Computed values

When trigonal NaCaScF₆ (space group No. 143) is calculated with MVS, the theoretical E_g is 7.15 eV.
When trigonal WTiSi₃C₅ (space group No. 156) is calculated with LAK, the theoretical E_g is 0.00 eV.
We ran PBEsol+SOC on UMn2Sn2 (space group I4/mmm) (remark: not the ground state) and found that its theoretical E_g is 0.00 eV.
When Y2Ga4ScAlN8 (space group Amm2) (-3% uniaxial strain along [001], other dimensions held) is calculated with HSE06 hybrid DFT, the theoretical E_g is 2.78 eV.
We ran HSE06 hybrid DFT on trigonal MgGeZnSe₃ (space group No. 156) and found that its theoretical E_g is 0.53 eV.
We ran TM on tetragonal Ta₄Re (space group No. 87) and found that its theoretical E_g is 0.00 eV.
We ran HSE06 hybrid DFT on tetragonal SrMoS₄ (space group No. 141) ((001) biaxial strain, ε = +3%) and found that its theoretical E_g is 1.95 eV.
When Ti2Nb3Ru5 (space group P4/mmm) (+3% shear strain between [001] and [110]) is calculated with HISS, the theoretical E_g is 0.00 eV.
When cubic TaRh₃B (space group No. 221) is calculated with HSE06 hybrid DFT, the theoretical E_g is 0.00 eV.
We ran HISS on Zr4Pt4SiGe3 (space group Pm) and found that its theoretical E_g is 0.00 eV.
When tetragonal CoNi₄ (space group No. 87) is calculated with HSE06 hybrid DFT, the theoretical E_g is 0.00 eV.
We ran HSE06 hybrid DFT on trigonal Mo₅S₂Se₄Te₄ (space group No. 156) and found that its theoretical E_g is 0.00 eV.
We ran HSE03+SOC on rhombohedral Pt (space group No. 166) and found that its theoretical E_g is 0.00 eV. When Pt (Fm-3m) is measured, the band gap is 0 eV (a metal, no gap).
We ran vdW-DF-cx on RhPt8 (space group I4/mmm) (-0.75% uniaxial strain along [001]) and found that its theoretical E_g is 0.00 eV.
When Ni3Cu (space group Pmm2) is calculated with HSEsol, the theoretical E_g is 0.00 eV.
When monoclinic C₄N₄O₄Ge (space group No. 14) (in the C₄N₄O₄Si lattice) is calculated with B3LYP, the theoretical E_g is 7.04 eV.
We ran DFT-LDA on rhombohedral NaClF₆ (space group No. 148) and found that its theoretical E_g is 2.96 eV.
When monoclinic ordered Ge₀.₁₂₅Si₀.₈₇₅ (space group No. 8) ((010) biaxial strain, ε = -0.8%) is calculated with GFN1-xTB (tight binding), the theoretical E_g is 0.35 eV.
We ran HSE06 hybrid DFT on orthorhombic PbGe₂SSe₂ (space group No. 44) (at a pressure of 4 GPa) and found that its theoretical E_g is 0.25 eV.
When InB3NP3 (space group Pm) (at 9 GPa) is calculated with HSE06 hybrid DFT, the theoretical E_g is 0.00 eV.
When C3H5Br5NNb (space group Pna21) is calculated with HSE06+D3(BJ), the theoretical E_g is 2.70 eV.
We ran r2SCAN meta-GGA on scheelite-type HfGeO₄ (+2.4% biaxial (110) strain at constant perpendicular cell length) and found that its theoretical E_g is 4.61 eV.
When SrAgSb (space group P-6m2) (on the lattice of BaAgSb) is calculated with WC, the theoretical E_g is 0.00 eV.
When monoclinic Ag₄Ge₂S₄TeSe (space group No. 8) ((001) biaxial strain, ε = +2%) is calculated with CAM-B3LYP, the theoretical E_g is 4.12 eV.